Simulation summary

Within r2SCAN meta-GGA, SrCaPt6Ga4 in P6/mmm is found to have a cell volume per atom of 18.1 Å^3/atom.

Br6 Ce1 Cs2 in P-3m1 was studied in HSE06 hybrid DFT, where its cell volume per atom equals 40.1 Å^3/atom.

Within r2SCAN meta-GGA, Ba3 La3 O9 Y1 in R3 is found to have a cell volume per atom of 19.1 Å^3/atom.

Within PET-MAD-S 1.6 (machine-learned potential), SnCdHg2Se4 in I-42m is found to have a cell volume per atom of 31.5 Å^3/atom.

V5W3Pd4 in I4mm was studied in PET-OMat-S (machine-learned potential), where its cell volume per atom equals 14.8 Å^3/atom.

InGa2P2As in Imm2 was studied in GFN1-xTB (tight binding), where its cell volume per atom equals 23.7 Å^3/atom.

Within DFT (PBEsol), VCrFe4Pt18 in I4/mmm (remark: not the ground state) is found to have a cell volume per atom of 14.4 Å^3/atom.

H1 La1 O2 in P2_1/m was studied in DFT (PBEsol), where its cell volume per atom equals 13.0 Å^3/atom.

Hg1 Mg1 Se1 Te3 Zn2 in Cm was studied in PET-OMat-S+D3(BJ) (machine-learned potential), where its cell volume per atom equals 29.4 Å^3/atom.

Ba2 Br2 C1 N2 in C2/m was studied in PET-OMat-S (machine-learned potential), where its cell volume per atom equals 27.7 Å^3/atom.

F2 H1 Na1 in Pnnm was studied in DFT (PBEsol), where its cell volume per atom equals 11.2 Å^3/atom. In experiments on F2 H1 Na1 (R-3m), the volume is 11.98 Å³/atom (diffraction).

Fe1 Li1 O6 Sn2 in C2/c was studied in rigid-ion Morse (force field) (remark: not the ground state), where its cell volume per atom equals 12.1 Å^3/atom.

Within r2SCAN meta-GGA, HfAuAl in P-6m2 is found to have a cell volume per atom of 17.9 Å^3/atom.

Al2 Co1 Fe1 in Fm-3m was studied in SevenNet-0 (machine-learned potential), where its cell volume per atom equals 11.7 Å^3/atom.

Within r²SCAN+SOC, Ir2InGa in P4/mmm is found to have a cell volume per atom of 15.3 Å^3/atom.

Within WC, Ba2 Ni1 Zn1 in R3m is found to have a cell volume per atom of 31.9 Å^3/atom.

Al1 Co4 Ti5 in P4/mmm was studied in PET-OMat-S (machine-learned potential), where its cell volume per atom equals 13.9 Å^3/atom.

Within DFT (PBEsol), Mo1 N2 Na4 S2 in P-1 is found to have a cell volume per atom of 20.1 Å^3/atom.

Cr1 Mg2 N4 Sr1 in Pmn2_1 was studied in SevenNet-0 (machine-learned potential), where its cell volume per atom equals 14.0 Å^3/atom.

Within PET-OMat-S+D3(BJ) (machine-learned potential), Bi1 Cu1 Se3 Sr1 in P2_1/m is found to have a cell volume per atom of 25.6 Å^3/atom.

L12 TiPt3 in Pm-3m was studied in DFT (PBEsol), where its cell volume per atom equals 14.8 Å^3/atom. Measurements on it find a volume of 14.80 Å³/atom (diffraction).

Within Stillinger-Weber (force field), Se1 Zn1 in Pmmn is found to have a cell volume per atom of 26.9 Å^3/atom. In the lab, Se1 Zn1 (F-43m) shows a volume of 22.55 Å³/atom (diffraction).

Within DFT (PBEsol), double perovskite Ca2FeMoO6 is found to have a cell volume per atom of 11.3 Å^3/atom. Experiment gives it a volume of 11.52 Å³/atom (diffraction).

Within PET-MAD-S 1.6 (machine-learned potential), PdPt3Sn8 in Pm-3m is found to have a cell volume per atom of 22.8 Å^3/atom.